compound & symmetry & system & method & remark & result & measured \\
\hline
Sr$_2$TiRuO$_6$ & Fm-3m, #225 & - & GGA-PBEsol & - & largest spin moment on one atom 1.093 μB; Poisson's ratio (Hill average) 0.275; longitudinal speed of sound in a polycrystal 7.409 km/s; transverse speed of sound in a polycrystal 4.130 km/s; elastic Debye temperature 600.9 K & - \\
Ca$_3$NiMnO$_6$ & R-3c, #167 & - & r²SCAN0 & not the ground state & largest spin moment on one atom 2.951 μB; median energy of the optical transitions 10.71 eV & ordered moment = 2.2 μB (for Mn, neutron powder diffraction) \\
NaCuF3 & Pnma & (100) surface, 11.1 Å film & TASK & - & largest spin moment on one atom 0.774 μB & - \\
Fe$_2$CoNi & Cm, #8 & V$_{\mathrm{Ni}}^{0}$, 36 atoms per supercell & r²SCAN & - & largest spin moment on one atom 2.919 μB & - \\